Cu2MnSnO4 in P2/m by r²SCAN => cell volume per atom 12.9 A^3/atom
Na2VO2F in C2/m by r2SCAN+U => cell volume per atom 10.8 A^3/atom
LiSc5Zr3N9 in Imm2 by r²SCAN => cell volume per atom 11.5 A^3/atom
LuCuZnTe3 in R3m by r2SCAN+rVV10 => cell volume per atom 27.3 A^3/atom
barium perrhenate in Fddd by r²SCAN => cell volume per atom 16.4 A^3/atom
Be3BN in R-3m by GGA-PBEsol => cell volume per atom 7.5 A^3/atom
Ta9VO25 in I-4 by r2SCAN+U => cell volume per atom 13.5 A^3/atom
CuNi3O7 in P-1 by r²SCAN => cell volume per atom 10.3 A^3/atom
K4Sn3Nb8O24 in R3m by r²SCAN => cell volume per atom 13.3 A^3/atom
CsCu3Se3 in Pm-3n by r²SCAN => cell volume per atom 22.7 A^3/atom
TbScSe2 in R-3m by r²SCAN => cell volume per atom 22.1 A^3/atom
WO3 in Pbcm by HSE => cell volume per atom 13.9 A^3/atom [observed: WO3 (P21/c): volume 13.24 Å³/atom (diffraction)]